Calculations on PtSiS [Pca2₁] (under 5 GPa) with r2SCAN yield a theoretical band gap of 1.57 eV.
Calculations on MnFe₂ZnN [P4/mmm] with optB88-vdW yield a volume of 10.7 Å³/atom.
With HSE06, we obtain for pyrite-type PtP₂ [Pa3̄] a theoretical band gap of 1.80 eV.
Calculations on ZnGeS3 [R-3] with HSE06 yield a density of 3.795 g/cm³, a mean distance to the nearest neighbour of 2.295 Å, a lattice constant a of 6.108 Å, a lattice constant c of 19.03 Å and a mean distance from the S site to its 3 nearest neighbours of 2.356 Å.
With PBEsol, we obtain for Ba₂Te₂SeS [P1] ((001) in-plane biaxial strain of -2.4%) (remark: without LO-TO splitting) a top optical phonon of 208 cm-1.
With r2SCAN, we obtain for Al2Ga2Sb3P [Cmm2] a mean distance from Al to its 4 nearest neighbours of 2.594 Å.
Calculations on CaPdTe [F-43m] with r2SCAN0 yield a volume of 24.3 Å³/atom.
Calculations on ScHf₃N₄ [Cmmm] (using the ScTi₃N₄ cell parameters) with PBEsol yield a mean distance to the nearest neighbour of 2.123 Å and a mean distance from the Hf site to its 6 nearest neighbours of 2.135 Å.
With HSE06, we obtain for In2GaN2As [P3m1] a volume of 17.7 Å³/atom.
Calculations on CaH4Se2Br2 [C2/m] with r2SCAN yield a volume of 23.1 Å³/atom.
With r2SCAN, we obtain for CsRbSrS2O8 [R3m] (remark: doubtful: two programs disagree under PBEsol) a lattice constant c of 22.70 Å.
With PBEsol, we obtain for WSiC2 [Pmn21] a volume of 11.5 Å³/atom.
With r2SCAN, we obtain for YCuOS [P4/nmm] a volume of 15.1 Å³/atom.
Calculations on HfNbC₂ [R3̄m] with PBEsol yield a resistivity times mean free path, ρλ (in the basal plane) of 11.14 10⁻¹⁶ Ω m² and a resistivity times mean free path, ρλ (along c) of 9.837 10⁻¹⁶ Ω m².
Calculations on Si₃GeSn₂ [I4̄m2] ((001) in-plane biaxial strain of +3%) with PET-OMat-S (machine-learned potential) yield an energy relative to the unstrained cell of 13.84 meV/atom and a mean in-plane stress, positive in tension of 2.736 GPa.
With BEEF-vdW, we obtain for Ag2HgSnS3Se [Cm] (+2% uniaxial strain along [010]) (remark: without LO-TO splitting) a top optical phonon of 299 cm-1.
With r2SCAN, we obtain for V₆CuAu [Pm3̄] a spin polarisation near the Fermi level of 32.37 % and a largest spin moment on one atom of 0.375 μB.
Calculations on Hf4GeC2P [P-6m2] with PBEsol yield a phonon-limited resistivity at 300 K of 25.8 μΩ cm.
Calculations on CsHF₂ [R3̄m] with SCAN+rVV10 yield an energy of formation of -2.42 eV/atom. Experiment gives CsHF2 (I4/mcm) a formation enthalpy of -904.2 kJ/mol (298 K).
Calculations on CaCu₂In [Fm3̄m] with PBEsol yield a density of states within about 0.2 eV of the Fermi level of 0.463 states/eV per atom, a mean Fermi velocity of 7.284 10⁵ m/s, a shear modulus (Hill average) of 24.87 GPa, a Young's modulus (Hill average) of 66.90 GPa, an elastic constant C11 of 102.9 GPa and an elastic constant C12 of 56.56 GPa.
With HISS, we obtain for W3Fe [Cmmm] a density of states within about 0.2 eV of the Fermi level of 0.353 states/eV per atom, a spin polarisation near the Fermi level of 43.37 % and a largest spin moment on one atom of 3.021 μB.
Calculations on γ-TiCu ((100) in-plane biaxial strain of -1.2%) with PET-OMAD-S (machine-learned potential) yield an energy relative to the unstrained cell of 1.576 meV/atom and a mean in-plane stress, positive in tension of -1.618 GPa.
With PBEsol, we obtain for BaPtZnIn [R3m] a bulk modulus of 56 GPa.
With HSE06, we obtain for Al₃N₂Sb [P3m1] an energy of formation of -0.78 eV/atom.
With HISS, we obtain for NiCuSb2 [P-3m1] a lowest optical phonon at the zone centre (negative if imaginary) of 109.1 cm⁻¹.
Calculations on Nb3Co2Cu [P-3m1] with HSE06 yield a theoretical band gap of 0.00 eV.
Calculations on As₄Se₃Te₃ [Cm] (-3% biaxial strain in (100), no Poisson relaxation) with evGW@r2SCAN yield a theoretical band gap of 0.52 eV. Experimentally, unstrained As2Se1.5Te1.5 (alloy, amorphous) has an optical gap of 0.94 eV (optical absorption edge).
With r2SCAN, we obtain for MnHgSe₂ [R3̄m] a volume of 24.3 Å³/atom.
With PBEsol, we obtain for LaGeN₂F [Cmcm] (uniaxial strain ε = -1.6% along [100]) (remark: without LO-TO splitting) a top optical phonon of 956 cm-1.
Calculations on ScSbSe₃ [P2₁/m] with PET-OMAD-S+D3(BJ) (machine-learned potential) yield a lowest optical phonon at the zone centre (negative if imaginary) of 51.60 cm⁻¹.
Calculations on Hf₂Ge [I4/mcm] with r2SCAN yield a phonon-limited resistivity at 300 K of 23.2 μΩ cm. As measured, it has a resistivity of 40 μΩ cm (polycrystal, 293 K, four-probe).
With LDA, we obtain for PbSi3CGe3 [Amm2] (+1.5% biaxial strain in the (010) plane) a volume of 18.9 Å³/atom.